Computed values

With HSE06@PBE, we obtain for a sheet of CdTeMoO6 (P-421m) (2 layers) a calculated smallest direct gap of 4.765 eV. As measured, bulk CdTeMoO6 (tetragonal, P-421m) has a band gap of 3.59 eV.
With DFT-LDA, we obtain for a slab model of the (010) surface of HZO (thickness: approx. 10 Å, indexing: ordered cell, substitution: Se for outermost O) a calculated smallest direct gap of 2.108 eV.
Calculations on rhombohedral SnPbSSe(11-20) surface (No. 160) (6.4 Å thick film) with optB88-vdW yield a calculated smallest direct gap of 0.870 eV.
With DFT-LDA, we obtain for a slab model of the (100) surface of AlGaInAs3 (~8 Å thick ({100} of the parent tetragonal lattice)) a calculated smallest direct gap of 1.210 eV.
Calculations on CsBSe3 (P21/c) with HSE06@PBE yield a calculated smallest direct gap of 2.651 eV.
With HSE06@PBE, we obtain for monoclinic Si3C2Ge(100) surface (No. 5) (5.0 Å thick film) a calculated smallest direct gap of 0.820 eV.
Calculations on the (11-20) surface of GeSiCSn (P3m1) (7.4 Å film) with PBEsol+D3 yield a calculated smallest direct gap of 0.269 eV.
With HSE06@PBE, we obtain for the (010) surface of Ge3SSeTe (Cm) (8.0 Å film) a calculated smallest direct gap of 1.368 eV.
With r2SCAN meta-GGA, we obtain for the (11-20) surface of CuPt-ordered In2AsSb (R3m) (6.7 Å film) a calculated smallest direct gap of 0.794 eV. Measurements on InAs0.50Sb0.50 (alloy, zinc blende, F-43m) find a band gap of 0.11 eV (film, 5 K, magneto-infrared transmission).
With HSE06@PBE, we obtain for a sheet of BiAsSe2Te (R3m) (2 layers) a calculated smallest direct gap of 0.969 eV.
With revTPSS, we obtain for chalcopyrite CuBS2(110) surface (7.0 Å thick film) a calculated smallest direct gap of 1.559 eV. In the lab, bulk CuBS2 (I-42d) shows a band gap of 3.61 eV (powder, UV-Vis diffuse reflectance).
Calculations on rock-salt rubidium chloride(001) surface (6.5 Å thick film) with DFT (PBEsol) yield a calculated smallest direct gap of 4.806 eV. In the lab, bulk RbCl (rocksalt, Fm-3m) shows a band gap of 8.2 eV (80 K, direct, Γ15(3/2)-Γ1 interband threshold, optical absorption).